DFT results

With DFT-LDA, we obtain for ordered Ge0.125Si0.875 (P-43m, no. 215) (-1.2% (001) biaxial strain) a strain-induced change in total energy of 3.167 meV per atom and an average in-plane stress (tensile positive) of -2.083 GPa. With PET-MAD-S 1.6 (machine-learned potential), we obtain for InCuAu (Cmcm, no. 63) (-2% (001) biaxial strain) a strain-induced change in total energy of 5.072 meV per atom and an average in-plane stress (tensile positive) of -2.477 GPa. With PBE+U, we obtain for MnEuSi2O6 (C2/c, no. 15) a magnetic moment per atom of 0.00 μ_B/atom. With DFT (PBEsol), we obtain for CoIrMn2Ge2 (P-6m2, no. 187) (+2% (0001) biaxial strain) a volume per atom of 13.2 A^3/atom. Calculations on SnInAg (Cm, no. 8) (-1% (010) biaxial strain) with revPBE yield an electronic density of states near the Fermi level (within about 0.2 eV) of 0.417 states/eV per atom. With MACE-MPA-0 (machine-learned potential), we obtain for ZrAl2SrO6 (P4/mmm, no. 123) a G_H of 124.4 GPa, a Young's modulus E in the Hill approximation of 303.9 GPa, an elastic tensor component C11 of 319.3 GPa, an elastic tensor component C12 of 131.2 GPa, an elastic tensor component C13 of 97.27 GPa and an elastic tensor component C33 of 346.9 GPa. Calculations on an atomically thin sheet of MoSSe with WC yield a calculated bandgap energy of 1.71 eV. Calculations on Na3VO4 (trisodium orthovanadate) (I-42m, no. 121) with DFT (PBEsol) yield a D_calc of 2.589 g/cm^3, a ⟨d_NN⟩ of 1.933 Å, a cell length a of 4.987 Å, a length of lattice vector c of 9.484 Å and a mean bond length between the Na site and its 4 nearest neighbours of 2.294 Å. In experiments on Na3VO4 (cubic), the density is 2.722 g/cm³. Calculations on ordered Al0.5Ga0.5 (P4/mmm, no. 123) (at a pressure of 6 GPa) with rVV10 yield a volume per atom of 16.2 A^3/atom. With DFT (PBEsol), we obtain for Au3IrTi4 (P4/mmm, no. 123) a volume per atom of 16.1 A^3/atom. With DFT (PBEsol), we obtain for NbTaTiSi3 (I4mm, no. 107) a volume per atom of 16.4 A^3/atom. With PET-MAD-S 1.6 (machine-learned potential), we obtain for AlGaCu (Fmmm, no. 69) a bulk modulus of 106 GPa. With MACE-MPA-0+D3(BJ) (machine-learned potential), we obtain for tetragonal strontium titanium trioxide (-2% (001) biaxial strain) (remark: without LO-TO splitting) a maximum zone-center phonon frequency (no LO-TO splitting) of 851 1/cm. Experimentally, unstrained SrTiO3 (cubic perovskite, Pm-3m) has a highest zone-centre phonon of 544 cm⁻¹ (single crystal, 300 K, infrared ellipsometry). With DFT (PBEsol), we obtain for Cu3PdN (Pm-3m) (+3% biaxial strain in the (110) plane, other dimensions held) an electronic density of states near the Fermi level (within about 0.2 eV) of 0.129 states/eV per atom, a strain-induced change in total energy of 24.19 meV per atom and an average in-plane stress (tensile positive) of 10.82 GPa. Calculations on AgFe2LiO6 (R32, no. 155) with PET-OMat-S (machine-learned potential) yield a lowest zone-centre optic mode frequency (negative when imaginary) of -121.5 1/cm. With DFT (PBE), we obtain for ordered W0.5Mo0.5 (Cmme, no. 67) (+2% (010) biaxial strain, out-of-plane dimension fixed) an electronic density of states near the Fermi level (within about 0.2 eV) of 0.573 states/eV per atom, an average v_F of 6.931 10⁵ m/s, a strain-induced change in total energy of 24.35 meV per atom and an average in-plane stress (tensile positive) of 11.57 GPa. With DFT (PBEsol), we obtain for an atomically thin sheet of Ga3TeSeS (biaxially strained in plane by +3%) an E_vac − E_VBM of 5.57 eV. With HSE06 hybrid DFT, we obtain for ordered Hf0.25Zr0.75O2 (C222, no. 21) a calculated lowest direct bandgap of 5.728 eV. With PET-OMat-S (machine-learned potential), we obtain for ordered Hg0.5Zn0.5S (P3m1, no. 156) (P3m1 atomic arrangement with 25% mixed pairs) a volume per atom of 23.4 A^3/atom. With DFT (PBE), we obtain for AlInCoRu (P4mm, no. 99) a D_calc of 8.699 g/cm^3, a ⟨d_NN⟩ of 2.602 Å, a cell length a of 3.051 Å, a length of lattice vector c of 6.187 Å and a mean bond length between the In site and its 14 nearest neighbours of 2.882 Å. Calculations on hexagonal barium metatitanate (P6_3/mmc, no. 194) (+1% [1-100] uniaxial strain) with DFT (PBE) yield a lowest zone-centre optic mode frequency (negative when imaginary) of -172.8 1/cm. With GFN1-xTB (tight binding), we obtain for ordered In0.25Ga0.75P (Cm, no. 8) a bulk modulus of 71 GPa. Calculations on MnCrTe2 (R3m, no. 160) with BLYP (remark: doubtful: the average over energy may be far from the value at the Fermi level itself, and can even change the other way) yield a degree of spin polarisation around E_F of 98.21 %. With r2SCAN+D3(BJ), we obtain for WMo2VS8 (Imm2) (-1.2% biaxial strain in the (010) plane) a volume per atom of 17.3 A^3/atom. Calculations on Co2K2Ge2O7 (Ama2, no. 40) with r2SCAN meta-GGA yield a magnetic moment per atom of 0.00 μ_B/atom. Calculations on rutile ZnF2 (P42/mnm) with PET-OMAD-S (machine-learned potential) yield a lowest zone-centre optic mode frequency (negative when imaginary) of -42.41 1/cm. Calculations on KTaO3 (Cmcm) with DFT-LDA yield a volume per atom of 18.8 A^3/atom. Experimentally, KTaO3 (Pm-3m) has a volume of 12.69 Å³/atom (298 K, diffraction). Calculations on InScS3 (Cm, no. 8) with DFT (PBEsol) yield a formation energy of -1.30 eV/atom. With r2SCAN meta-GGA, we obtain for Hf5NbC6 (C2/m) (-1% biaxial strain in the (001) plane) a volume per atom of 12.0 A^3/atom. Calculations on ordered SnS1.75Se0.25 (R3m, no. 160) with DFT (PBEsol) yield a formation energy of -0.42 eV/atom. With r2SCAN meta-GGA, we obtain for TaOTe (Cmmm, no. 65) a D_calc of 9.672 g/cm^3, a ⟨d_NN⟩ of 2.308 Å, a cell length a of 6.773 Å, a cell length b of 9.944 Å, a length of lattice vector c of 3.309 Å and a mean bond length between the Te site and its 3 nearest neighbours of 2.756 Å. With EAM (force field), we obtain for AlCuTi2 (P4/mmm, no. 123) (remark: doubtful: it relaxed to a cell whose proportions differ from the given one's by over 8%) a G_H of 36.79 GPa, a Young's modulus E in the Hill approximation of 98.61 GPa, an elastic tensor component C11 of 135.1 GPa, an elastic tensor component C12 of 90.16 GPa, an elastic tensor component C13 of 90.30 GPa and an elastic tensor component C33 of 117.0 GPa.